G0W0@r2SCAN gives BeK₂SnTe₄ (space group I4̄2m, no. 121) (start: r²SCAN) a min. Eg^dir (G0W0, r2SCAN start) of 2.13 eV and a smallest vertical gap minus band gap by single-shot GW on r2SCAN orbitals of 0.26 eV. PBE predicts that Ti2NiAl3 (space group P63/mmc) has a bulk modulus K of 126 GPa. In experiments on BF4Li (P3121), the volume is 12.67 Å³/atom (200 K, diffraction). r2SCAN+rVV10 gives BF₄Li (space group R3̄, no. 148) an atomic volume of 13 Å³ per atom. an optimally tuned hybrid with spin-orbit coupling predicts that Cs₃F₈Nb (space group I4̄2m, no. 121) has a calculated VBM–CBM gap of 8.7 eV.